Formula  Symmetry  System  Functional  Remark  Result  expt.
AsIn3P2  No. 21  -  r2SCAN+SOC  -  cell volume per atom 26.6 Å³/atom  -
AsGa2In2N3  No. 25  on the lattice of In2Al2N3As  BEEF-vdW  -  N(E) within ~0.2 eV of E_F 0.113 states/eV per atom  -
MgS3Zn2  No. 160  -  HSE06 hybrid DFT  -  calculated smallest valence-to-conduction band gap at the same k-point 3.614 eV  -
Sr2CaSnO  P4/mmm  -  MACE-MPA-0 (machine-learned potential)  doubtful: the cell and its end members may not have kept one structure  alloy formation enthalpy from the Pm-3m parent compounds Ca3SnO and Sr3SnO 18.36 meV/atom  -
Al2InP2Sb  No. 156  -  DFT (PBEsol)  -  crystal density 3.984 g/cm^3; mean distance to the closest neighbouring atom 2.471 Å; cell length a 4.071 Å; lattice constant c 10.23 Å; ⟨d⟩ from the In site to its 4 NNs 2.658 Å  -
AuAg3  I4/mmm  -3% biaxial strain in the (001) plane, other dimensions held  EAM (force field)  -  E(ε) − E(0) 27.07 meV/atom; mean in-plane stress σ_∥ (positive = tensile) -9.487 GPa  -
Y2ZnGa3Al4  P-4m2  -  HSE06 hybrid DFT  -  cell volume per atom 19.1 Å³/atom  -
GaRu5  No. 65  -  r2SCAN meta-GGA  -  E_f 0.06 eV per atom  -
Co5In  No. 189  -  DFT (PBEsol)  -  magnetic moment per atom 1.20 μB per atom  -
AgIrTi4  No. 123  at 8 GPa  r2SCAN+SOC  -  calculated E_g 0.00 eV  -
CdMgSSe4TeZn4  No. 1  -  r2SCAN meta-GGA  -  crystal density 4.904 g/cm^3; mean distance to the closest neighbouring atom 2.451 Å; cell length a 6.720 Å; b 7.118 Å; lattice constant c 7.136 Å; Mg–neighbour distance averaged over the 4 closest atoms 2.592 Å  -
AsF4Tl  No. 5  -  SevenNet-l3i5 (machine-learned potential)  -  incompressibility 9 GPa  -
ordered Ba0.8Sr0.2Te  No. 166  -  r2SCAN+D3(BJ)  -  cell volume per atom 41.9 Å³/atom  -
Nb2WZr  No. 225  -  DFT (PBEsol)  -  N(E) within ~0.2 eV of E_F 1.357 states/eV per atom; Fermi-surface average of v_F 4.955 10⁵ m/s; isotropic shear modulus μ (Hill approximation) 40.50 GPa; Young's modulus (Voigt–Reuss–Hill average) 113.2 GPa; C11 263.1 GPa; C12 143.0 GPa  -
CsCl2  I4/mmm  -0.5% uniaxial strain along [100]  r2SCAN meta-GGA  -  cell volume per atom 39.4 Å³/atom  -
columbite magnesium niobate  -  -  r2SCAN meta-GGA  without LO-TO splitting  maximum zone-center phonon frequency (no LO-TO splitting) 907 1/cm  MgNb2O6 (Pbcn): highest zone-centre phonon = 906.8 cm⁻¹ (powder, doped, Raman)
KNaCd2Bi2  P4mm  -  HSE06 hybrid DFT  -  lowest zone-centre optic mode frequency (negative when imaginary) 27.79 1/cm  -
RuTa3W2  No. 156  -  DFT (PBEsol)  -  bulk resistivity at room temperature 9.1 uOhm cm  -
CuH3Sr  No. 36  at 5 GPa  WC  -  calculated E_g 1.05 eV  -
Ag3KSe4Zr  No. 215  +0.8% uniaxial strain along [110]  HSE06 hybrid DFT  -  cell volume per atom 30.9 Å³/atom  -
C11b PdTi2  -  +1.5% biaxial strain in the (110) plane  DFT-LDA  -  lowest zone-centre optic mode frequency (negative when imaginary) 146.4 1/cm  -
AsMgNaO4  No. 82  -  DFT (PBEsol)  doubtful  harmonic mean of the directional hole effective masses 7.211 mₑ  -
ordered Hf0.5Zr0.5S1.5Se0.5  No. 6  -1% uniaxial strain along [001]  DSH  -  calculated E_g 1.70 eV  -
Ga4PtZn3  No. 123  -  PET-OMat-S (machine-learned potential)  -  E_f -0.08 eV per atom  -
BiBr6Na2Rb  No. 146  -  r2SCAN+D3(BJ)-ATM  -  cell volume per atom 33.9 Å³/atom  -
GaPt2SbZr2  No. 122  +2.4% uniaxial strain along [110]  DFT (PBEsol)  without LO-TO splitting  maximum zone-center phonon frequency (no LO-TO splitting) 230 1/cm  -
Mg3GeN  Pm-3m  -  TM  -  E_f -0.49 eV per atom  -
SnB2TiO6  R-3  -  SOGGA  -  E_f -2.36 eV per atom  -
CuGe  No. 194  -  DFT (PBEsol)  -  E_f 0.04 eV per atom  -
ordered Sn0.5Ge0.5  No. 156  at 3 GPa  r2SCAN meta-GGA  -  lowest zone-centre optic mode frequency (negative when imaginary) 34.36 1/cm  -
AlInSe3  No. 12  at 1.5 GPa  vdW-DF-cx  -  cell volume per atom 25.5 Å³/atom  -
ordered Ta0.2Nb0.8  No. 166  on the lattice of TaMo4  HSE06 hybrid DFT  -  calculated E_g 0.00 eV  -